O6 Pb1 Sr1 Ti2 (space group Fm-3m, No. 225); SevenNet-0 (machine-learned potential); modulus of rigidity (Hill average) 91.58 GPa; VRH Young's modulus 232.1 GPa; c11 286.0 GPa; c12 106.0 GPa; c44 92.64 GPa; Poisson's ratio ν_H in the Hill approximation 0.267
Ba1 O6 Pb1 Sn2 (space group P4/mmm, No. 123); PBE; modulus of rigidity (Hill average) 82.67 GPa; VRH Young's modulus 207.0 GPa; c11 249.7 GPa; c12 85.36 GPa; c13 81.96 GPa
Al2 Ga1 In3 N6 (space group P3m1, No. 156); PET-OMAD-S (machine-learned potential); modulus of rigidity (Hill average) 67.46 GPa; VRH Young's modulus 176.8 GPa; c11 256.8 GPa; c12 103.8 GPa; c13 89.03 GPa; c33 328.9 GPa
Ga1 N2 Y1 (space group P4/mmm, No. 123); PET-OMat-S (machine-learned potential); modulus of rigidity (Hill average) 106.4 GPa; VRH Young's modulus 256.8 GPa; c11 309.3 GPa; c12 43.20 GPa; c13 82.27 GPa; c33 281.1 GPa
Cs1 F1 N2 W1 (space group P4/mmm, No. 123); PET-MAD-S 1.6 (machine-learned potential); modulus of rigidity (Hill average) 113.3 GPa; VRH Young's modulus 268.7 GPa; c11 429.3 GPa; c12 105.8 GPa; c13 39.16 GPa; c33 185.2 GPa
Ir2 Ni1 Pd3 Si3 (space group Pm, No. 6); SevenNet-l3i5 (machine-learned potential); modulus of rigidity (Hill average) 45.03 GPa; VRH Young's modulus 125.8 GPa; Poisson's ratio ν_H in the Hill approximation 0.397; longitudinal wave speed c_L in a polycrystal 4.843 km s⁻¹; polycrystalline transverse sound velocity 1.998 km s⁻¹; elastic Debye temperature θ_D 280.3 K
Li1 Na1 Se2 (space group P6_3/mmc, No. 194); SevenNet-l3i5 (machine-learned potential); modulus of rigidity (Hill average) 4.41 GPa; VRH Young's modulus 12.39 GPa; c11 29.69 GPa; c12 26.22 GPa; c13 9.72 GPa; c33 47.28 GPa
hexagonal-diamond Ge (space group P63/mmc); PBEsol; modulus of rigidity (Hill average) 46.31 GPa; VRH Young's modulus 112.8 GPa; c11 135.9 GPa; c12 37.98 GPa; c13 25.42 GPa; c33 150.7 GPa [experimental value: Ge (Fd-3m): shear modulus = 56.4 GPa (treated as isotropic solid), Young's modulus = 138 GPa]
Li1 Nb1 P2 (space group R-3m, No. 166); PET-MAD-S 1.6 (machine-learned potential); modulus of rigidity (Hill average) 33.12 GPa; VRH Young's modulus 85.20 GPa; c11 127.1 GPa; c12 19.66 GPa; c13 54.78 GPa; c33 85.95 GPa
tetragonal lanthanum oxychloride (space group P4/nmm, No. 129); r²SCAN; modulus of rigidity (Hill average) 37.39 GPa; VRH Young's modulus 96.41 GPa; c11 141.3 GPa; c12 51.93 GPa; c13 55.04 GPa
Nb3 Si2 W1 (space group C2, No. 5); PET-MAD-S 1.6 (machine-learned potential); modulus of rigidity (Hill average) 114.1 GPa; VRH Young's modulus 282.5 GPa; Poisson's ratio ν_H in the Hill approximation 0.238; longitudinal wave speed c_L in a polycrystal 6.035 km s⁻¹; polycrystalline transverse sound velocity 3.539 km s⁻¹; elastic Debye temperature θ_D 465.9 K
IrCoNi2Si4 (space group Pm); GFN1-xTB (tight binding) (remark: doubtful: it relaxed to a cell whose proportions differ from the given one's by over 8%); modulus of rigidity (Hill average) 51.57 GPa; VRH Young's modulus 136.3 GPa
Cu3Zn2Al5 (space group Cm); PET-OMAD-S (machine-learned potential); modulus of rigidity (Hill average) 32.60 GPa; VRH Young's modulus 87.77 GPa
Ni1 Si1 V1 (space group F-43m, No. 216), fixed TaNiSi cell; PET-OMat-S (machine-learned potential); modulus of rigidity (Hill average) 58.70 GPa; VRH Young's modulus 146.4 GPa; c11 156.2 GPa; c12 66.78 GPa; c44 70.42 GPa; Poisson's ratio ν_H in the Hill approximation 0.247
Co3Sn2Te2 (space group R-3m); SevenNet-0 (machine-learned potential); modulus of rigidity (Hill average) 38.88 GPa; VRH Young's modulus 105.0 GPa; c11 167.6 GPa; c12 94.37 GPa; c13 96.44 GPa; c33 142.7 GPa
magnesium metal (space group Im-3m, No. 229); MEAM (force field); modulus of rigidity (Hill average) 18.68 GPa; VRH Young's modulus 48.06 GPa; c11 46.78 GPa; c12 32.86 GPa; c44 35.25 GPa [experimental value: Mg (P63/mmc): shear modulus = 17 GPa (298 K, annealed), Young's modulus = 44 GPa (tensile)]
Al1 Ga1 N4 Y2 (space group P3m1, No. 156); SevenNet-l3i5 (machine-learned potential); modulus of rigidity (Hill average) 36.30 GPa; VRH Young's modulus 99.68 GPa; c11 186.2 GPa; c12 85.50 GPa; c13 106.3 GPa; c33 216.5 GPa
Al1 In1 P2 (space group P-4m2, No. 115); GFN1-xTB (tight binding); modulus of rigidity (Hill average) 28.78 GPa; VRH Young's modulus 75.88 GPa; c11 116.1 GPa; c12 39.90 GPa; c13 56.08 GPa; c33 90.25 GPa
In4TeSe2S (space group P3m1); PBE+D3(BJ); modulus of rigidity (Hill average) 14.16 GPa; VRH Young's modulus 36.15 GPa; c11 60.32 GPa; c12 19.52 GPa; c13 13.38 GPa
C2 Nb1 Ta1 V1 (space group R3m, No. 160); PET-OMAD-S (machine-learned potential); modulus of rigidity (Hill average) 112.0 GPa; VRH Young's modulus 289.2 GPa; c11 419.7 GPa; c12 119.1 GPa; c13 151.2 GPa; c33 391.6 GPa
Ba2 O6 Sb1 Ta1 (space group Fm-3m, No. 225); MACE-MPA-0 (machine-learned potential); modulus of rigidity (Hill average) 50.32 GPa; VRH Young's modulus 134.0 GPa; c11 220.0 GPa; c12 89.41 GPa; c44 42.24 GPa; Poisson's ratio ν_H in the Hill approximation 0.332
α-tungsten(VI) oxide (space group P4/nmm, No. 129); PET-OMAD-S (machine-learned potential); modulus of rigidity (Hill average) 94.78 GPa; VRH Young's modulus 240.5 GPa; ΔE relative to P6/mmm -20.18 meV atom⁻¹; Poisson's ratio ν_H in the Hill approximation 0.269; longitudinal wave speed c_L in a polycrystal 6.579 km s⁻¹; polycrystalline transverse sound velocity 3.701 km s⁻¹
hexagonal zinc sulphide; MACE-MPA-0 (machine-learned potential); modulus of rigidity (Hill average) 30.85 GPa; VRH Young's modulus 80.44 GPa; c11 113.4 GPa; c12 54.41 GPa; c13 37.47 GPa; c33 129.9 GPa [experimental value: shear modulus = 33.3 GPa (single crystal), Young's modulus = 87.3 GPa (single crystal), C11 = 122 GPa (single crystal, ultrasonic), C12 = 66.3 GPa, C13 = 46 GPa (single crystal, ultrasonic), C33 = 140 GPa (single crystal, ultrasonic)]
Hf2GeSiTe2 (space group P-4m2); PET-MAD-S 1.6 (machine-learned potential) (remark: doubtful: it relaxed to a cell whose proportions differ from the given one's by over 8%); modulus of rigidity (Hill average) 34.00 GPa; VRH Young's modulus 78.99 GPa; c11 159.8 GPa; c12 39.32 GPa; c13 15.42 GPa; c33 24.93 GPa
TaNb3N4 (space group P-6m2); MACE-MPA-0 (machine-learned potential); modulus of rigidity (Hill average) 181.8 GPa; VRH Young's modulus 464.2 GPa; c11 612.5 GPa; c12 214.2 GPa; c13 226.6 GPa; c33 561.2 GPa
HgZnSe2 (space group P2); MACE-MPA-0 (machine-learned potential); modulus of rigidity (Hill average) 13.70 GPa; VRH Young's modulus 37.54 GPa; Poisson's ratio ν_H in the Hill approximation 0.370; longitudinal wave speed c_L in a polycrystal 3.027 km s⁻¹; polycrystalline transverse sound velocity 1.376 km s⁻¹; elastic Debye temperature θ_D 159.4 K
hexagonal diamond silicon (space group P6_3/mmc, No. 194); r2SCAN+rVV10 (remark: doubtful); modulus of rigidity (Hill average) 67.26 GPa; VRH Young's modulus 164.4 GPa; Poisson's ratio ν_H in the Hill approximation 0.222; Vickers hardness H_V from an empirical formula 10.16 GPa; longitudinal wave speed c_L in a polycrystal 8.997 km s⁻¹; polycrystalline transverse sound velocity 5.380 km s⁻¹ [experimental value: Si (Fd-3m): shear modulus = 64.1 GPa, Young's modulus = 165 GPa, Vickers hardness = 12 GPa, longitudinal speed of sound = 8430 m/s; Si (diamond cubic, Fd-3m): Poisson's ratio = 0.28 (300 K, (100) orientation); Si (diamond, Fd-3m): transverse speed of sound = 5845 m/s (298 K)]
TaGeC2 (space group P63mc); PET-MAD-S 1.6 (machine-learned potential); modulus of rigidity (Hill average) 96.15 GPa; VRH Young's modulus 243.4 GPa; c11 330.1 GPa; c12 84.83 GPa; c13 90.42 GPa; c33 368.5 GPa
Ge1 Ni2 Si1 (space group Pmm2, No. 25); MACE-MPA-0 (machine-learned potential) (remark: doubtful); modulus of rigidity (Hill average) 55.70 GPa; VRH Young's modulus 149.5 GPa; Poisson's ratio ν_H in the Hill approximation 0.342; longitudinal wave speed c_L in a polycrystal 5.620 km s⁻¹; polycrystalline transverse sound velocity 2.755 km s⁻¹; elastic Debye temperature θ_D 398.7 K
As1 In2 Sb1 (space group P-4m2, No. 115); PBE (remark: doubtful); modulus of rigidity (Hill average) 18.59 GPa; VRH Young's modulus 48.60 GPa; c11 67.12 GPa; c12 26.96 GPa; c13 31.98 GPa; c33 61.30 GPa
Sc2YAlN4 (space group P4/mmm); PET-OMat-S+D3(BJ) (machine-learned potential); modulus of rigidity (Hill average) 143.0 GPa; VRH Young's modulus 342.1 GPa; c11 377.2 GPa; c12 69.42 GPa; c13 100.7 GPa; c33 393.5 GPa
Sb4S3Te3 (space group P2/m); PBE+D3(BJ); modulus of rigidity (Hill average) 22.84 GPa; VRH Young's modulus 56.71 GPa